DFT results

SCAN predicts that TaZrCN in P3m1 has an electronic DOS in a window of about ±0.2 eV centered on the Fermi energy of 0.661 states/eV per atom and an avg. Fermi velocity vF of 2.991 10⁵ m/s.
LDA predicts that an isolated sheet of lithium tetraiodoaluminate has an electron affinity of 4.53 eV.
AM05 gives Al1 B2 N3 in Cmc21 (at 4 GPa) a hole eff. mass (directional harmonic avg.) of 1.262 m_e.
GGA-PBEsol gives As1 Ga1 In1 P1 in P3m1 (-0.5% biaxial strain in the (11-20) plane) (remark: without LO-TO splitting) a highest-frequency Γ mode without LO–TO splitting of 342 cm^-1.
GGA-PBEsol predicts that C1 Li1 N1 S1 in P63mc has a formation enthalpy of -0.35 eV/atom.
r²SCAN predicts that rock salt strontium telluride in Fm-3m has a ρ_calc of 4.731 g/cm3, a mean NN distance of 3.355 Å, an a-axis length of 6.711 Å and an average Te-site bond length (6 nearest neighbors) of 3.355 Å. Measurements on SrTe (Fm-3m) find a density of 4.83 g/cm³ (rock-salt) and a = 6.659 Å (powder, X-ray diffraction).
PET-OMat-S (machine-learned potential) gives Co1 Ir1 Ni2 Si8 in P4mm an elastic tensor component C44 of 57.46 GPa, a Poisson's ratio (Hill) of 0.366, a longitudinal sound speed in the polycrystalline material of 5.993 km s⁻¹, a speed of sound (shear waves, polycrystal) of 2.758 km s⁻¹ and a θD from the mean sound velocity of 386.5 K.
GGA-PBE predicts that Ge1 O4 Si1 in C2221 has a volume of 15.2 Å^3/atom.